monoclinic tin oxide SnO (P21/c, monoclinic) by r²SCAN+rVV10 → cell volume per atom 19 Å^3/atom; vs experimental value: SnO (P4/nmm): volume 17.46 Å³/atom (diffraction)
tetragonal barium zirconium nitride BaZrN2 (P4/nmm, tetragonal) by DFT-r2SCAN → cell volume per atom 18 Å^3/atom
triclinic magnesium manganese iron sulfide MgMnFeS3 (P1, triclinic) by r²SCAN+rVV10 → cell volume per atom 18 Å^3/atom
Mn3O2(OH)2 (I213) by r²SCAN+U → cell volume per atom 12 Å^3/atom
rhombohedral Si5O(PO4)6 (R-3, rhombohedral) by DFT-r2SCAN → cell volume per atom 12 Å^3/atom
orthorhombic gold scandium ruthenium oxide Au2ScRuO6 (Imma, orthorhombic) by DFT-r2SCAN → cell volume per atom 12 Å^3/atom
KNaMoO4 (P3m1) by DFT-HSE06 → cell volume per atom 17 Å^3/atom
YRhB2O6 (P-1) by DFT-r2SCAN → cell volume per atom 10 Å^3/atom
chalcopyrite LiGaTe2 by r²SCANh → cell volume per atom 30 Å^3/atom
rhombohedral magnesium vanadium oxide Mg3VO4 (R-3m, rhombohedral) by r²SCAN+U → cell volume per atom 9 Å^3/atom
monoclinic lanthanum bismuth ruthenium oxide LaBiRuO5 (P21/c, monoclinic) by r²SCAN+rVV10 → cell volume per atom 13 Å^3/atom
monoclinic zinc iron scandium oxide Zn7FeScO10 (Pm, monoclinic) by r²SCAN+U → cell volume per atom 12 Å^3/atom
BaZnSnSe4 (Cc) by DFT-r2SCAN → cell volume per atom 31 Å^3/atom
monoclinic manganese ruthenium copper arsenide MnRuCu3As (P21/m, monoclinic) by DFT-r2SCAN → cell volume per atom 13 Å^3/atom
tetragonal niobium germanide Nb3Ge (P42/n, tetragonal), non-spin-polarized by DFT-r2SCAN → cell volume per atom 18 Å^3/atom; vs experimental value: Nb3Ge (Pm-3n): volume 17.25 Å³/atom (diffraction)
rhombohedral NiGaSbS4 (R-3m, rhombohedral) by r²SCAN+rVV10 → cell volume per atom 20 Å^3/atom